ordered Sc0.6In0.4N (space group I4/mmm) / PET-MAD-S 1.6 (machine-learned potential) / mean atomic volume: 12 Å^3/atom
LaAu (space group Cmcm) / GGA-PBE / mean atomic volume: 27 Å^3/atom
LuAgOSe (space group I4_1md) / MACE-MPA-0+D3(BJ) (machine-learned potential) / mean atomic volume: 18 Å^3/atom
LaYO3 (space group P3m1), +0.75% uniaxial strain along [0001] / PET-OMAD-S+D3(BJ) (machine-learned potential) / mean atomic volume: 15 Å^3/atom
ZrSn3S7Te (space group R3m) / GGA-PBE / mean atomic volume: 26 Å^3/atom
YSc2N3 (space group P-3m1), +2% isotropic strain within the (10-10) plane / GGA-PBEsol / mean atomic volume: 13 Å^3/atom
La2MnSiO6 (space group P-1) / GGA-PBE (remark: not the ground state) / mean atomic volume: 12 Å^3/atom
Ta4N (space group Pm-3m) / SevenNet-0 (machine-learned potential) / mean atomic volume: 16 Å^3/atom
WAl (space group P4/mmm) / PET-OMat-S (machine-learned potential) / mean atomic volume: 16 Å^3/atom
hexagonal gadolinium(III) oxide (space group P-3m1) / DFT-LDA / mean atomic volume: 13 Å^3/atom; vs measured: Gd2O3 (Ia-3): volume = 15.70 Å³/atom (diffraction)
CsCoFeF6 (space group C2/c) / PBE+U / mean atomic volume: 16 Å^3/atom
SnWO5 (space group Pmc2_1), +1% [001] uniaxial strain / MACE-MPA-0 (machine-learned potential) / mean atomic volume: 17 Å^3/atom
Li2NbAsO6 (space group R3) / SevenNet-0 (machine-learned potential) / mean atomic volume: 11 Å^3/atom
cubic lanthanum cobaltate / GGA-PBE / mean atomic volume: 11 Å^3/atom; vs measured: volume = 11.15 Å³/atom (diffraction)
ordered Ba0.5Ca0.5CrO3 (space group P4/mmm), opposite spins on successive (001) layers / GGA-PBEsol / mean atomic volume: 11 Å^3/atom
ordered In0.5Ga0.5Te (space group P-6m2) / PBEsol+D3(BJ)-ATM / mean atomic volume: 31 Å^3/atom
La3AlO6 (space group P3m1) / GGA-PBE / mean atomic volume: 15 Å^3/atom
cubic Laves phase LaAl2 (space group Fd-3m) / GGA-PBEsol / mean atomic volume: 22 Å^3/atom
ordered Ta0.5Nb0.5O2 (space group Pmmm), -1.2% [010] uniaxial strain / SevenNet-0 (machine-learned potential) / mean atomic volume: 12 Å^3/atom
TiRu2Al (space group P4/mmm), +2% [001] uniaxial strain / GGA-PBE / mean atomic volume: 14 Å^3/atom
ordered PbS0.5Se0.5 (space group P4/mmm) / SevenNet-0 (machine-learned potential) / mean atomic volume: 29 Å^3/atom
hcp Nb (space group P63/mmc) / ADP (force field) (remark: doubtful: it relaxed to a cell whose proportions differ from the given one's by over 8%) / mean atomic volume: 17 Å^3/atom; vs measured: Nb (Im-3m): volume = 18.56 Å³/atom (diffraction)
HfZrCN (space group P3m1) / optB88-vdW / mean atomic volume: 12 Å^3/atom
calcium difluoride (space group Fm-3m), +1% isotropic strain within the (111) plane / PET-MAD-S 1.6 (machine-learned potential) / mean atomic volume: 14 Å^3/atom; vs measured: unstrained CaF2 (Fm-3m): volume = 13.59 Å³/atom (298 K, diffraction)
AuCuInBi (space group P3m1) / PET-OMat-S (machine-learned potential) / mean atomic volume: 23 Å^3/atom
Ti2CSi (space group R-3m), +1.5% isotropic strain within the (10-10) plane / GGA-PBE / mean atomic volume: 13 Å^3/atom
AuAg (space group P-6m2) / EAM (force field) / mean atomic volume: 17 Å^3/atom
Tl2TeCl6 (space group Fm-3m), +1.5% isotropic strain within the (001) plane / SevenNet-0 (machine-learned potential) / mean atomic volume: 31 Å^3/atom; vs measured: unstrained Tl2TeCl6 (Fm-3m): volume = 28.68 Å³/atom (diffraction)
TiSiAs2O (space group Cm) / GGA-PBE / mean atomic volume: 18 Å^3/atom
gallium monoarsenide / PBE+D3(BJ) / mean atomic volume: 23 Å^3/atom; vs measured: volume = 22.59 Å³/atom (diffraction)
Si3Ge2Sn (space group P3m1), -2.4% isotropic strain within the (10-10) plane / GGA-PBEsol / mean atomic volume: 22 Å^3/atom
Au2In (space group P63/mmc) / WC / mean atomic volume: 19 Å^3/atom